Computed values

GW (G0W0 from LDA) predicts that cubic BaTiO₃ (-1.2% biaxial strain in the (001) plane) has a computed band gap of 3.09 eV. Experimentally, unstrained BaTiO3 (Pm-3m) has a band gap of 3.41 eV (thermal gap from high-temperature equilibrium conductivity (above 600 C), conductivity minimum vs PO2). DFT-LDA predicts that BiTe (space group P6₃/mmc) (started as NiAs type) has a computed band gap of 0.00 eV. HSE06@PBE gives BPO₄ (space group P1) (-2% biaxial strain in the (001) plane) a computed band gap of 7.71 eV. rev-vdW-DF2 gives Mo₂SeS₃ (space group P3m1) (+1.6% biaxial strain in the (0001) plane) a computed band gap of 0.50 eV. Experiment gives Mo2SeS3 (alloy, P63/mmc) an optical gap of 1.79 eV (1 layer, photoluminescence). SCAN predicts that A-type Y₂O₃ (space group P-3m1) (on the lattice of Gd2O3) has a computed band gap of 4.55 eV. As measured, unstrained Y2O3 (bixbyite, Ia-3) has a band gap of 5.5 eV. LDA (VWN) predicts that Cu₆InSn (space group P4/mmm) has a computed band gap of 0.00 eV. PBE0 predicts that CdHgSe2 (space group P-4m2) has a computed band gap of 1.03 eV. r2SCAN meta-GGA predicts that In₃GaP₄ (space group R3m) (+3% uniaxial strain along [0001]) has a computed band gap of 0.83 eV. When In0.75Ga0.25P (P63mc) is measured, the band gap is 1.6 eV (nanostructure, 10 K, photoluminescence assigned to band-to-band emission).